Computed values

Sc3Cu2Ga9 (space group C2/m), point defect Y_Sc (next to 2 Cu and 10 Ga), 1-in-6 replacement by DFT-HSE06 (remark: doubtful: it includes the strain energy of another functional's geometry) -> substitution energy -0.38 eV
Mg2ZnSi (space group Amm2) by DFT-PBEsol -> polycrystalline shear wave velocity 3.214 km/s, Debye characteristic temperature from elastic data 402.3 K
RhCo (space group C2/m), (001) surface, 17.3 Å thick layer by DFT-PBEsol (remark: doubtful) -> magnetization M 1.06 μB/atom
FePd2Zn (space group P4/mmm) by DFT-PBEsol -> unit-cell parameter a 2.768 Å, unit-cell parameter c 7.038 Å, density 10.29 g cm⁻³, nearest-neighbor distance averaged over all atoms 2.631 Å, minimum interatomic distance 2.631 Å
AuCu5Sn4Bi2 (space group P3m1), neutral Sn vacancy (site 2 of 4), 36-atom cell, from the pure elements by DFT-PBEsol -> defect formation enthalpy ΔH_f 1.40 eV
Sc3Ga2Al3N8 (space group P3m1) by DFT-HSE06 -> unit-cell parameter a 3.268 Å, unit-cell parameter c 20.91 Å
PdPtGe (space group I-4m2) by DFT-PBEsol -> V/N 16.2 Å3/atom
ZrMoO4 (space group Cmmm), (100) surface, 13.4 Å thick layer by DFT (LDA) (remark: doubtful: a missing or small moment may come from starting with too little spin, or none) -> magnetization M 0.00 μB/atom
YScN2 (space group I4_1/amd), (001) surface, 9.3 Å thick layer by DFT-r2SCAN -> surface energy per unit area 1.17 J/m2
HfZr5P2As2 (space group Cm) by MS0 -> near-Fermi-level density of states (DOS, window half-width ≈ 0.4 eV) 0.573 states/eV per atom
YInGeS4 (space group P2_1), point defect Cl_S (site 1 of 4), 1-in-16 replacement by DFT-HSE06 -> computed widest band gap in the vicinity of the Fermi level 1.097 eV, computed HOMO-LUMO gap 1.097 eV, net magnetic moment of the simulation cell (spin only) 1 Bohr magnetons, largest atomic spin magnetic moment 0.230 Bohr magnetons
Ga3Al2N2P3 (space group I-4m2), (100) surface, 3.6 Å thick layer by DFT-r2SCAN (remark: doubtful: the cells may differ in a second way, such as a distortion that only some of them made, so their differences needn't come from the stated change) -> surface energy per unit area 0.69 J/m2
Ge2ZrF8 (space group C2/m) by DFT-HSE06 (remark: doubtful) -> CBM effective mass 1.53 mₑ
RbCl2F (space group Cm), (010) surface, 4.6 Å thick layer by GAM -> E_vac − E_VBM 6.60 eV
HfNb2Ga2 (space group P4/mbm), (100) surface, 14.0 Å thick layer by DFT-PBEsol -> near-Fermi-level density of states (DOS, window half-width ≈ 0.2 eV) 0.927 states/eV per atom
V2FeNiSn2 (space group I-42d), point defect v_Sn^{0}, 24-atom cell, chemical potentials of the pure elements by DFT-r2SCAN (remark: doubtful: it includes the strain energy of another functional's geometry) -> defect formation enthalpy ΔH_f 3.09 eV
A15 trivanadium silicide by HSE12s -> computed band gap 0.00 eV [experiment: band gap 0 eV (a metal, no gap)]
Y4SeS2 (space group R-3m), (10-11) surface, 13.3 Å thick layer by BEEF-vdW -> E_vac − E_F 3.68 eV
B19 MoRh (space group Pmma), (001) surface, 19.1 Å film by DFT-HSE06 -> computed band gap 0.00 eV [experiment: bulk MoRh (phase not stated): band gap 0 eV (a metal, no gap)]
rubidium nickel tribromide (space group P6_3/mmc), point defect F_i^{0}, 30-site supercell by WC (remark: not the ground state) -> net magnetic moment of the simulation cell (spin only) 11 Bohr magnetons, largest atomic spin magnetic moment 1.341 Bohr magnetons
Au4Cu (space group I4/mmm), (101) surface, 11.3 Å thick layer by DFT-PBEsol -> E_vac − E_F 5.06 eV
A15 Ta3Sn, point defect Ni_Sn, 1-in-8 replacement by DFT-HSE06 -> substitution energy 1.55 eV
Nb2WCrC2 (space group P4mm), point defect Nb_W^{0}, 24-site supercell by MS1 -> near-Fermi-level density of states (DOS, window half-width ≈ 0.4 eV) 0.465 states/eV per atom
V2GaC (space group R3m) by DFT-PBEsol -> formation enthalpy -0.56 eV/atom